Crystal	Space group	Theory	Result	experimental value
L12-ordered CuPt3	-	PET-OMAD-S (machine-learned potential)	volume per atom 14.2 Å3/atom	-
LiNa2Sb	No. 186	PET-OMAD-S (machine-learned potential)	bulk modulus K 19 GPa	-
3C-carborundum	No. 216	PET-MAD-S 1.6+D3(BJ) (machine-learned potential)	volume per atom 10.2 Å3/atom	volume 10.35 Å³/atom (diffraction)
T2-Al2C2Mg	No. 164	DFT (r2SCAN)	volume per atom 11.4 Å3/atom	volume 11.49 Å³/atom (298 K, diffraction)